Formula  Symmetry  experimental value  Method  Volume [Å3/atom]
ZnIn$_2$SnSb$_4$  Amm2, no. 38  -  SOGGA  32.3
LaCoAl$_6$  P4/mmm, no. 123  -  BEEF-vdW  18.7
Y$_3$Fe$_2$Co$_6$Ni  R$\bar{3}$m, no. 166  -  PET-OMat-S (machine-learned potential)  14.6
scotlandite (PbSO$_3$)  -  volume 14.77 Å³/atom (diffraction)  LAK  15.0